DFT results

PET-MAD-S 1.6 (machine-learned potential) run on stannite copper cadmium tin selenide (I-42m), +4.5% uniaxial strain along [001] finished: average volume per atom = 24.8 Å³ per atom; vs experiment: unstrained Cu2CdSnSe4 (I-42m): volume = 24.26 Å³/atom (diffraction)
PET-OMAD-S (machine-learned potential) run on WGeSi (I4mm) finished: average volume per atom = 14.1 Å³ per atom
r2SCAN+D3(BJ) run on tungsten(VI) chloride (R-3), at 4 GPa finished: average volume per atom = 21.6 Å³ per atom; vs experiment: WCl6 (R-3) at ambient pressure: volume = 25.50 Å³/atom (diffraction)
r2SCAN run on Ga3AsSb2 (P3m1), at 2 GPa finished: average volume per atom = 26.0 Å³ per atom
MACE-MPA-0+D3(BJ) (machine-learned potential) run on CsPdO₆Br (P312) finished: average volume per atom = 16.8 Å³ per atom
SOGGA run on SnTaAsO₆ (P312) finished: average volume per atom = 11.8 Å³ per atom
PBEsol run on HfNbV₂N₄ (P3m1) finished: average volume per atom = 9.7 Å³ per atom
PET-OMat-S (machine-learned potential) run on Ti₅S₄ (I4/m) finished: average volume per atom = 16.6 Å³ per atom
MS2 run on B1 calcia finished: average volume per atom = 14.0 Å³ per atom; vs experiment: volume = 13.92 Å³/atom (298 K, diffraction)
PET-MAD-S 1.6 (machine-learned potential) run on ordered Ga₀.₃₇₅Al₀.₆₂₅N (P3m1) finished: average volume per atom = 10.8 Å³ per atom
r2SCAN+rVV10 run on antimony sulfide bromide (C2/m), at 8 GPa finished: average volume per atom = 22.5 Å³ per atom; vs experiment: SbSBr (Pnma) at ambient pressure: volume = 26.18 Å³/atom (diffraction)
PBEsol run on ordered Cd₀.₂₅Hg₀.₂₅Zn₀.₅Te (Cm), +2% uniaxial strain along [100] finished: average volume per atom = 31.2 Å³ per atom
r2SCAN run on GaAlB₃N₅ (R3m), at 5 GPa finished: average volume per atom = 7.7 Å³ per atom
PET-MAD-S 1.6 (machine-learned potential) run on Ba₃Pt₂AuAs₃ (R32) finished: average volume per atom = 26.5 Å³ per atom
BEEF-vdW run on NaBeAs (P6₃/mmc) finished: average volume per atom = 19.2 Å³ per atom; vs experiment: volume = 18.85 Å³/atom (diffraction)
r2SCAN+D3(BJ) run on Hf₂TiSeS₅ (P1) finished: average volume per atom = 21.8 Å³ per atom